{"compound": "Au₃Cu₃Sn₂", "space_group": "Amm2", "method": "LDA", "electronic density of states near the Fermi level (within about 0.4 eV) [states/eV per atom]": 0.292}
{"compound": "BrCo₂P(112̄0) surface", "space_group": "P6̄m2", "system": "6.5 Å thin film", "method": "PBEsol", "calculated bandgap energy [eV]": 0.00}
{"compound": "GeN₂OSi", "space_group": "P2₁", "method": "r2SCAN+D3(BJ)", "remark": "doubtful: it includes the strain energy of another functional's geometry", "formation energy per atom [eV/atom]": -1.22}
{"compound": "fluorite-type CoSi2", "space_group": "Fm-3m", "system": "(111) surface, 18.4 Å film", "method": "PBEsol", "work function Φ [eV]": 5.15, "experiment": "CoSi2 (Fm-3m): work function 4.77 eV (photoemission in ultrahigh vacuum)"}
{"compound": "Br₂LaZr", "space_group": "R3m", "method": "PBE+D3(BJ)", "cell volume per atom [Å3/atom]": 28.8}
{"compound": "ordered CoGa₀.₅Al₀.₅(110) surface", "space_group": "P4/mmm", "system": "6.0 Å thin film", "method": "LDA", "calculated bandgap energy [eV]": 0.00}
{"compound": "L10 NiFe", "space_group": "P4/mmm", "system": "(101) surface, 12.1 Å film", "method": "PBE", "work function Φ [eV]": 4.97}
{"compound": "ordered Sn₀.₅Ge₀.₅Te", "space_group": "Cm", "method": "PBEsol", "a [Å]": 7.436, "b lattice parameter [Å]": 4.295, "cell parameter along the c axis [Å]": 7.527, "density [g/cm3]": 6.543, "average nearest-neighbour interatomic distance [Å]": 2.929, "angle between the a and c axes of the conventional cell [degrees]": 109.5}
{"compound": "HfO2", "space_group": "Pbca", "system": "(001) surface, 10.1 Å film", "method": "vdW-DF-cx", "ionization potential (IP) [eV]": 7.14}
{"compound": "Ge4SSeTe2", "space_group": "Pm", "system": "sheet, 1 layer", "method": "PET-OMat-S (machine-learned potential)", "remark": "doubtful: it includes the strain energy of another functional's geometry", "formation energy per atom [eV/atom]": -0.13}
{"compound": "fcc calcium", "space_group": "Fm3̄m", "method": "PBE", "cell volume per atom [Å3/atom]": 42.2, "experiment": "volume 43.93 Å³/atom (298 K, diffraction)"}
{"compound": "AgCdSb₃", "space_group": "I4mm", "system": "isolated sheet, N = 2 layers", "method": "LDA", "electronic density of states near the Fermi level (within about 0.2 eV) [states/eV per atom]": 0.433}